Zr4WN4 [I4/m, #87] by DFT-PBEsol => electronic DOS in a window of about ±0.2 eV centered on the Fermi energy 0.216 states/eV per atom
CsInMo2O8 [P-3m1, #164], -1.2% strain applied along the [11-20] axis by DFT-PBEsol => energy relative to the unstrained structure 0.584 meV per atom, uniaxial tensile stress (negative in compression) -0.665 GPa
MoPt2S4Te2 [C2/m, #12] by PET-OMat-S (machine-learned potential) => G_H 18.46 GPa, aggregate Young's modulus Y (VRH) 44.17 GPa, ν_VRH 0.196, polycrystalline longitudinal elastic wave velocity v_l 2.700 km/s, polycrystalline shear wave velocity 1.660 km/s, elastic-constant Debye temperature T_D 189.2 K
U2Ni2In [P4/mbm, #127] by DFT-HSE06 => computed VBM–CBM gap 0.0 eV
laitakarite (Bi4Se3), -2.4% strain applied along the [0001] axis by HSE06+D3(BJ) => energy relative to the unstrained structure 1.987 meV per atom, uniaxial tensile stress (negative in compression) -0.942 GPa
MgInSnSb [P4mm, #99], fixed MgInSnBi cell by DFT-HSE06 => computed VBM–CBM gap 0.0 eV
ordered SrZn2Ge0.5Si1.5 [P-4m2, #115], biaxially strained by +1% in the (001) plane by PET-MAD-S 1.6 (machine-learned potential) => average volume per atom 20 Å³ per atom
C6H8O5 [P2/c, #13], under 2 GPa pressure by MACE-MPA-0+D3(BJ) (machine-learned potential) => average volume per atom 8 Å³ per atom [experiment: C6H8O5 (P2/c) at ambient pressure: volume 8.54 Å³/atom (203 K, diffraction)]
C2H6Cl2SO [P2_1, #4], under 4 GPa pressure by PBEsol+D3 => average volume per atom 10 Å³ per atom
CTe2 [Pbcn, #60], under 2 GPa pressure by HISS => computed VBM–CBM gap 0.5 eV
NaAg3HfTe4 [P-43m, #215] by DFT (LDA) => directionally averaged hole effective mass (harmonic mean) 0.463 m_0
Sr2GeO2S2 [C2/m, #12], fixed Sr2SnO2S2 cell by DFT-r2SCAN => computed minimum vertical band gap 2.415 eV
Y3Tl [Pm-3m], +1.5% biaxial strain in the (111) plane, other dimensions held by OFR2 => electronic DOS in a window of about ±0.2 eV centered on the Fermi energy 1.553 states/eV per atom, average band velocity magnitude at E_F 2.165 10⁵ m/s, energy relative to the unstrained structure 4.393 meV per atom, avg. in-plane stress (+ = tension) 1.690 GPa
Ta5TiSi8 [Amm2, #38] by PET-OMAD-S (machine-learned potential) => K_0 168 GPa
Ca2Pt2Ga [Immm, #71] by DFT-PBEsol => formation energy -0.9 eV/atom
RbRuF6 [R-3m, #166] by MS-B86bl => magnetic moment 0.4 μB per atom
Sc2InB2N5 [P-1] by SevenNet-l3i5+D3(BJ) (machine-learned potential) => softest optical mode frequency at q = 0 (negative if unstable) 87.28 cm^-1
LaBiO3 [P-3m1] by DFT-HSE06 => computed VBM–CBM gap 3.5 eV
Zr2TiWS8 [P-3m1, #164] by HSE06+D3(BJ) (remark: doubtful: it includes the strain energy of another functional's geometry) => formation energy -1.4 eV/atom
Ru2NiCuAl6 [Amm2, #38] by DFT-HSE06 (remark: doubtful: it includes the strain energy of another functional's geometry) => formation energy -0.6 eV/atom
SrMg5P4 [P-3m1, #164] by HSEsol => computed minimum vertical band gap 2.575 eV
TiNiCu2 [P2_1/m, #11], biaxially strained by +0.5% in the (001) plane by DFT-r2SCAN => longest Ni–X distance (X = first-shell neighbor) 2.841 Å, lattice strain perpendicular to the (001) planes -0.405 %
MgC2 [C2/m, #12] by DFT-HSE06 => average volume per atom 12 Å³ per atom
4H-GaSe, +2.4% strain applied along the [1-100] axis by PBE0 => computed minimum vertical band gap 2.243 eV [experiment: GaSe (P63mc): band gap 3.5 eV (film, 1 layer, 77 K, scanning tunnelling spectroscopy)]